formula	space group	case	theory	remark	result	observed
TaZrSi2	Pmc2_1, #26	with the lattice vectors of HfZrSi2	PBE	-	mean nearest-neighbour distance 2.594 Å; avg. NN distance at the Ta site (7 neighbors) 2.773 Å	-
NaCl-type gallium arsenide	-	-	SCAN	-	incompressibility 83 GPa	GaAs (cubic, F-43m): bulk modulus 75 GPa
WMoS2Te2	Cm	-	r2SCAN+D3(BJ)	-	mean atomic volume 22 Å³/atom	-
CoFe	P4/nmm, #129	-	PET-OMat-S (machine-learned potential)	-	ΔEf 0.0 eV atom⁻¹	-
hcp La	P63/mmc	-	AM05	-	mean atomic volume 35 Å³/atom	La (Fm-3m): volume 37.30 Å³/atom (diffraction)
SrPbTi2O6	Fm-3m, #225	-	SevenNet-0 (machine-learned potential)	-	mean atomic volume 12 Å³/atom	-
GeSi2O6	C2	+2% uniaxial strain along [001], other dimensions held	PBE	doubtful	directionally averaged hole effective mass (harmonic mean) 3.491 m_0	-
Ba2FeMoSe6	I4/m, #87	pressure: 1.5 GPa	PBEsol	doubtful	lattice parameter a 6.425 Å; c-axis length 11.57 Å; mass density 6.260 g/cm^3; mean nearest-neighbour distance 2.598 Å; shortest Se nearest-neighbour distance 2.342 Å; longest Se bond length in the first coordination shell 2.673 Å	-
GdYBr6	-	freestanding sheet, biaxial strain ε∥ = +1%	PBE	-	ionization energy 7.6 eV	-
WN2	P63/mmc	-	GW (G0W0@PBE)	-	theoretical smallest valence-to-conduction band gap at the same k-point 2.127 eV	-
aluminum chloride	C2/m, #12	+1% [010] uniaxial strain	PET-OMAD-S+D3(BJ) (machine-learned potential)	-	energy relative to the unstrained structure 0.440 meV atom⁻¹; σ (uniaxial, tension positive) 0.673 GPa	-
HfSnO4	Cmmm, #65	biaxial ε∥ = +3%, (001) plane	GW (G0W0@PBE)	-	theoretical smallest valence-to-conduction band gap at the same k-point 3.721 eV	-
alpha-germanium nitride	-	biaxial ε∥ = -2.4%, (0001) plane	PBEsol	without LO-TO splitting	maximum zone-center phonon frequency (no LO-TO splitting) 907 cm-1	unstrained Ge3N4 (Fd-3m): highest zone-centre phonon 854 cm⁻¹ (polycrystal, Raman)
Hg3AsSe4I	P63mc	at 1.5 GPa	PBEsol	-	theoretical E_gap 1.1 eV	Hg3AsSe4I (P63mc): optical gap 2.13 eV (taken as an indirect gap, at an unstated temperature, from a Tauc plot of absorption, on a single crystal)
NbZrCrN3	P3m1, #156	-	AM05	-	DOS within ~0.4 eV of EF 0.413 states/eV per atom; largest local magnetic moment (spin contribution) 2.315 Bohr magnetons	-
LiPdAl2	Fm-3m	-	revPBE	-	mean atomic volume 15 Å³/atom	volume 13.81 Å³/atom (diffraction)
ordered Ge0.5Si2.5N4	Pm, #6	biaxial ε∥ = +1%, (001) plane	PBEsol	-	longest Ge bond length in the first coordination shell 1.840 Å; strain perpendicular to the (001) plane -0.751 %	-
TaWNi6	P-6m2, #187	-	EAM (force field)	-	frequency of the lowest Γ-point optical mode (negative values denote imaginary frequencies) 46.44 cm-1	-
BaTi2Sb2S	P4/mmm, #123	-	PBE	doubtful: it includes the strain energy of another functional's geometry	ΔEf -1.0 eV atom⁻¹	-
ScGa5Al2O12	R3, #146	-	PBEsol	-	mass density 5.488 g/cm^3; mean nearest-neighbour distance 1.917 Å; lattice parameter a 4.986 Å; c-axis length 26.96 Å; avg. NN distance at the Sc site (6 neighbors) 2.092 Å	-
GaScO3	Cm	+5.4% shear strain between [001] and [010]	PBEsol	-	theoretical E_gap 2.8 eV	-
Ru2IrAg	C2/m, #12	-	PBEsol	-	ΔEf 0.4 eV atom⁻¹	-
NaScHf2O6	I-42m, #121	pressure: 8 GPa	GLLB-SC	doubtful	average electron effective mass 4.41 m_0	-
HfNb3C2N2	P-6m2, #187	with the lattice vectors of TiNb3C2N2	PBE	-	mean nearest-neighbour distance 2.194 Å; avg. NN distance at the Hf site (6 neighbors) 2.210 Å	-